First-principles data

GeHfO6Si (P2) by DFT-LDA → calculated E_g^dir 4.173 eV
ordered Cd0.5Zn0.5Te (P3m1), (0001)-plane biaxial strain: -0.8% by DFT (PBE) → lowest Γ-point phonon frequency excluding acoustic modes (imaginary reported as negative) 33.80 cm-1
SeBr (Aea2) by DFT-LDA (remark: doubtful) → reciprocal of the direction-averaged inverse hole effective mass 1.311 m_e
Pb2Zn3S4Se (R3m) by DFT (PBE) → reciprocal of the direction-averaged inverse hole effective mass 0.408 m_e
AlAs3Ga2 (Cc) by DFT (PBE) → reciprocal of the direction-averaged inverse hole effective mass 0.138 m_e
wurtzite SiGe (P63mc), -2.25% uniaxial strain along [1-100] by DFT-LDA → average volume per atom 20.3 Å³ per atom
CaO24Pb7Zr8 (Pm-3m) by DFT (PBE) → average volume per atom 14.6 Å³ per atom
monoclinic BaBiO3 (C2/m), (100)-plane biaxial strain: +1% by DFT (PBE) (remark: doubtful: the gap is so narrow that the bands may be crossed or inverted) → calculated energy band gap 0.04 eV
MnBi (P63/mmc), at 6 GPa by revTPSS → D(E) averaged from about 0.2 eV below to about 0.2 eV above E_F 0.445 states/eV per atom, ⟨v_F⟩ 6.157 10⁵ m/s, spin polarisation in the vicinity of the Fermi level 9.55 %, largest local magnetic moment (spin contribution) 3.326 Bohr magnetons [experiment: MnBi (low-temperature phase, NiAs type, P63/mmc) at ambient pressure: ordered moment 4 μB (for Mn, 10 K, neutron diffraction)]
Pb3SnS2Te2 (P4/mmm) by PET-OMat-S (machine-learned potential) → single-crystal elastic constant C44 12.24 GPa, polycrystalline Poisson's ratio ν (Hill average) 0.297, isotropic aggregate V_P 3.295 km s⁻¹, transverse sound velocity v_t of the polycrystalline aggregate 1.769 km s⁻¹, Debye characteristic temperature from elastic data 187.1 K
hcp Ag (P63/mmc), started as hcp by DFT (r2SCAN) → average volume per atom 17.3 Å³ per atom [experiment: volume 17.81 Å³/atom (diffraction)]
Ho3Cr3GeSi5 (Imm2) by DFT (PBE) → enthalpy of formation -0.47 eV per atom
Pt2SnSi (Pmn21), -1% biaxial strain in the (001) plane by DFT (PBEsol) → average volume per atom 16.8 Å³ per atom
cubic Br6K2Sn, (001)-plane biaxial strain: +1.6% by DFT (PBEsol) → average volume per atom 32.8 Å³ per atom
TiCoCuAl (P4mm), +0.5% uniaxial strain along [100] by DFT (PBEsol) → average volume per atom 12.7 Å³ per atom
SSn (Pnma), (010)-plane biaxial strain: -0.8% by SevenNet-0 (machine-learned potential) → average volume per atom 25.4 Å³ per atom [experiment: unstrained SSn (Pnma): volume 24.31 Å³/atom (diffraction)]